DFT results

Compound; Space group; System; Theory; Volume per atom [Å^3/atom]; experimental value
Cd2HgZnS4; R3m; +3% uniaxial strain along [1-100]; Stillinger-Weber (force field); 23.8; -
barium zinc aluminum silicide BaZnAlSi2; I-4m2; -; PBEsol; 20.3; -
ZnIn4P4Se; R3m; -; PBEsol; 24.9; -
SrGaB2O6; R-3; -; r2SCAN; 11.3; -
Ba2ScO3F; P4/nmm; -; HSE06; 16.7; -
strontium gold germanide Sr2Au3Ge; R-3m; -; vdW-DF-cx; 22.5; -
NbRuNiAl intermetallic; I-4m2; under 2 GPa pressure; HSE03+SOC; 13.8; -
GeSi11C2; R3m; uniaxial strain ε = -2.4% along [0001]; HSE06; 17.1; -
CsNaMoCl6; P312; -; r2SCAN; 34.2; -
ZrO2; P42/nmc; -1% uniaxial strain along [001]; r2SCAN; 11.2; unstrained ZrO2 (P42/nmc): volume = 11.13 Å³/atom (diffraction)
indium gallium aluminum nitride InGaAl2N4; Amm2; -; r2SCAN; 11.9; -
Ca2Ga3Al; Cm; -; LDA; 20.0; -